DFT results

According to HSE06@PBE, the (110) surface of chalcopyrite AgAlSe2 (space group I-42d) (10.4 Å film) has a theoretical band gap of 2.7 eV. When bulk AgAlSe2 (I-42d) is measured, the band gap is 2.55 eV. At the PBE0@PBE level, rhombohedral AsAlO3 (space group R3m) shows a theoretical band gap of 6.2 eV. According to DFT (PBE), an isolated sheet of Mo3WS8 has a theoretical band gap of 1.8 eV. According to HSE06@PBE, an ilmenite-type magnesium metasilicate(11-20) slab (d_slab = 9.4 Å) has a theoretical band gap of 5.6 eV. As measured, bulk MgSiO3 (enstatite, Pbca) has a band gap of 8.8 eV (300 K, normal-incidence specular reflectance).